Simulation summary

HSEsol gives the chalcopyrite CuTlSe2 (110) surface (6.2 Å film) a theoretical lowest direct bandgap of 0.888 eV.

PBEsol+D3(BJ) predicts that an atomically thin sheet of hexagonal indium monosulfide (P63/mmc, No. 194) (1 layer) has a theoretical lowest direct bandgap of 1.901 eV. Experimentally, bulk InS (Pnnm) has a smallest direct gap of 2.44 eV (single crystal, 300 K, optical measurements).

HSE06@PBE predicts that an atomically thin sheet of monoclinic BiSbTe3 (P21/m, No. 11) (1 layer) has a theoretical lowest direct bandgap of 1.420 eV.

HSE06@PBE gives monoclinic Ga5AlAs6 (gallium aluminum arsenide) (Cm, No. 8) a theoretical lowest direct bandgap of 1.057 eV.

LDA+SOC gives an atomically thin sheet of 3R-tungsten disulfide (R3m, No. 160) (1 layer) a theoretical lowest direct bandgap of 1.583 eV. Experiment gives bulk WS2 (3R, R3m) a smallest direct gap of 2.06 eV (77 K, A exciton transition energy, exciton binding not added).

GGA-PBE predicts that the tetragonal In2PAs (110) surface (I-42d, No. 122) (4.3 Å film) has a theoretical lowest direct bandgap of 1.682 eV.

DFT-LDA gives an atomically thin sheet of monoclinic InNbP2Br2 (Pm, No. 6) (2 layers) a theoretical lowest direct bandgap of 0.545 eV.

revTPSS gives B3As2Sb (P3m1) a theoretical lowest direct bandgap of 1.510 eV.

PBE0@PBE predicts that a sheet of BN (Fmm2) (2 layers) has a theoretical lowest direct bandgap of 6.490 eV. In the lab, BN (hexagonal (layered), P63/mmc) shows a smallest direct gap of 6.42 eV (film, 300 K, photocurrent excitation spectroscopy).

HSE06@PBE gives the (001) surface of α-cristobalite GeO2 (P41212) (11.0 Å film) a theoretical lowest direct bandgap of 3.658 eV. In experiments on bulk GeO2 (rutile, P42/mnm), the band gap is 4.6 eV.

r²SCAN predicts that the (010) surface of GeSiO4 (Cmmm) (12.3 Å film) has a theoretical lowest direct bandgap of 3.068 eV.

PBE0@PBE predicts that the α-cristobalite silica (001) surface (P41212, No. 92) (7.1 Å film) has a theoretical lowest direct bandgap of 6.367 eV. Experimentally, bulk SiO2 (P42/mnm) has an optical gap of 8.75 eV (single crystal, 290 K, optical absorption threshold).

PBE0@PBE gives the orthorhombic yttria (010) surface (Pccn, No. 56) (6.1 Å film) a theoretical lowest direct bandgap of 5.059 eV. In experiments on bulk Y2O3 (cubic, Ia-3), the band gap is 5.6 eV.

r2SCAN+rVV10 predicts that an atomically thin sheet of monoclinic BiSb5Se3Te6 (Cm, No. 8) (2 layers) has a theoretical lowest direct bandgap of 0.642 eV.

GGA-PBE predicts that the rhombohedral zinc sulphide (11-20) surface (R3m, No. 160) (5.8 Å film) has a theoretical lowest direct bandgap of 2.592 eV. Measurements on bulk ZnS (β, zincblende, F-43m) find a band gap of 3.84 eV.

HSE06@PBE gives a film with its surfaces parallel to the (111) planes of cadmium fluoride (about 10 Å thick, with Cl for the outermost F) a theoretical lowest direct bandgap of 4.135 eV.

GGA-PBEsol gives orthorhombic Cd3SeTe2 (Imm2, No. 44) a theoretical lowest direct bandgap of 0.495 eV.

HSE gives an atomically thin sheet of monoclinic GeBiSbTe4 (Pm, No. 6) (1 layer) a theoretical lowest direct bandgap of 0.807 eV. Experiment gives bulk GeBiSbTe4 (trigonal, R-3m) a band gap of 0.2 eV.

GGA-PBE predicts that monoclinic calcium metavanadate (C2/m, No. 12) has a theoretical lowest direct bandgap of 2.813 eV.

HSE06+D3(BJ) predicts that the (11-20) surface of TlAlPAs (P3m1) (10.3 Å film) has a theoretical lowest direct bandgap of 1.332 eV.

PBE+D3 predicts that the wurtzite indium antimonide (11-20) surface (11.7 Å film) has a theoretical lowest direct bandgap of 0.741 eV. Measurements on bulk InSb (ZnS type, F-43m) find a band gap of 0.17 eV (298 K).

r2SCAN+D4 gives the wurtzite magnesium telluride (10-10) surface (P63mc, No. 186) (11.9 Å film) a theoretical lowest direct bandgap of 3.100 eV. Experimentally, bulk MgTe (β, wurtzite, P63mc) has a band gap of 3.49 eV (direct).

HSE predicts that the wurtzite boron phosphide (10-10) surface (8.3 Å film) has a theoretical lowest direct bandgap of 2.585 eV. As measured, BP (F-43m) has a smallest direct gap of 4.25 eV (film, photo- and electroreflectance).

GGA-PBEsol predicts that the (11-20) face of rhombohedral KNaI2 (potassium sodium iodide) (R-3m, No. 166) (4.7 Å film) has a theoretical lowest direct bandgap of 3.696 eV.

DFT-LDA gives a sheet of HfZrSeS5 (Pm) (2 layers) a theoretical lowest direct bandgap of 0.779 eV.

HSE06@PBE gives AlNbO4 (Pbcn) a theoretical lowest direct bandgap of 4.823 eV.

DFT-LDA predicts that an atomically thin sheet of trigonal platinum disulfide (P-3m1, No. 164) (2 layers) has a theoretical lowest direct bandgap of 1.127 eV.

DFT-LDA predicts that a sheet of WSSe (P-3m1) (2 layers) has a theoretical lowest direct bandgap of 1.696 eV. In experiments on WSSe (alloy, P63/mmc), the optical gap is 1.77 eV (1 layer, micro-photoluminescence peak).

DFT-LDA predicts that an atomically thin sheet of orthorhombic lead(II) oxide (Pmn21, No. 31) (4 layers) has a theoretical lowest direct bandgap of 1.877 eV. When bulk PbO (P4/nmm) is measured, the smallest direct gap is 2.84 eV (300 K, optical absorption).

HSE06@PBE gives a (010) film of HfO2 (about 8 Å thick) a theoretical lowest direct bandgap of 3.348 eV.

HSE03 predicts that an atomically thin sheet of monoclinic Hf2TiS6 (hafnium titanium sulfide) (C2/m, No. 12) (2 layers) has a theoretical lowest direct bandgap of 1.174 eV.

HSE06@PBE predicts that the zinc-blende ZnTe (110) surface (8.7 Å film) has a theoretical lowest direct bandgap of 2.619 eV. When bulk ZnTe (cubic, F-43m) is measured, the band gap is 2.26 eV (300 K).